Calculated properties

UCoAs$_{2}$ [#129] was studied in DFT-LDA, where its magnetization M equals 0.4 μB/atom. As measured, UCoAs2 (P4/nmm) has a saturation moment per atom of 0.45 μB.
Ca$_\text{V}$ in B2 VRu (doped with 25% calcium) was studied in AM05, where its density of electronic states g(E) within roughly 0.4 eV on either side of the Fermi level equals 0.993 states/eV per atom.
A (100) slab of KNa$_{2}$VSe$_{4}$ [#121] (d$_{slab}$ = 3.7 Å) was studied in GGA-PBEsol, where its E$_{vac}$ − E$_{CBM}$ equals 4.1 eV.
A (010) slab of FeAsSe [#14] (d$_{slab}$ = 11.6 Å) was studied in r2SCAN meta-GGA, where its surface energy per unit area equals 1.1 J/m^2.
Within r2SCAN meta-GGA, neutral V$_\text{Sn}$ in Sc$_{6}$AlSn [#123] (32-atom simulation cell) is found to have a mean outward NN displacement Δr around the defect of 0.027 angstrom and a largest displacement magnitude among host-lattice atoms of 0.047 angstrom.
Within PET-OMat-S (machine-learned potential), FeZn$_{2}$Ga$_{6}$ [#189] is found to have a ΔE$_{f}$ of 0.0 eV per atom.
Within PET-OMAD-S (machine-learned potential), a (100) slab of Li$_{2}$SrGeS$_{4}$ [#121] (d$_{slab}$ = 9.8 Å) is found to have a surface energy per unit area of 0.4 J/m^2.
Within r2SCAN meta-GGA, ordered Ba$_{0.25}$Ca$_{0.75}$Se [#74] is found to have a V/N of 29 A^3/atom.
A two-dimensional crystal of ZrS$_{2}$ [#166] (3 monolayers) was studied in r²SCAN+D3(BJ), where its ionization potential equals 6.8 eV. In the lab, ZrS2 (P-3m1) shows an ionisation energy of 6.9 eV (single crystal, (001) face, photoemission threshold).
A (110) slab of TiTaWAl [#99] (d$_{slab}$ = 4.6 Å) was studied in r²SCAN+SOC, where its surface energy per unit area equals 2.4 J/m^2.
Within HSE06 hybrid DFT, Ti$_\text{V}$ in Nb$_{2}$VAu$_{2}$ [#139] (on 1 of 5 sublattice sites) is found to have a density of electronic states g(E) within roughly 0.4 eV on either side of the Fermi level of 0.546 states/eV per atom.
K2NiF4-type Sr$_{2}$RuO$_{4}$ was studied in GGA-PBEsol, where its density of electronic states g(E) within roughly 0.2 eV on either side of the Fermi level equals 0.486 states/eV per atom.
Within GGA-PBEsol, a (001) slab of VNbO$_{4}$ [#88] (d$_{slab}$ = 12.6 Å) is found to have a largest atomic spin magnetic moment of 1.578 Bohr magnetons.
Sc$_{2}$GaTe [#63] was studied in r2SCAN meta-GGA, where its ΔE$_{f}$ equals -1.0 eV per atom.
Within rev-vdW-DF2, neutral V$_\text{In}$ (8-fold site) in Mg$_{2}$RhIn$_{3}$ [#51] (24-atom simulation cell) is found to have a density of electronic states g(E) within roughly 0.4 eV on either side of the Fermi level of 0.431 states/eV per atom.
Within HSE06 hybrid DFT, a (110) slab of MgPb$_{4}$S$_{4}$Se [#12] (d$_{slab}$ = 11.6 Å) is found to have a nearest-neighbor distance averaged over all atoms of 2.659 angstrom, a distance between the top and bottom atomic planes of the slab of 10.70 angstrom and a minimum atomic pair distance r$_{min}$ of 2.433 angstrom.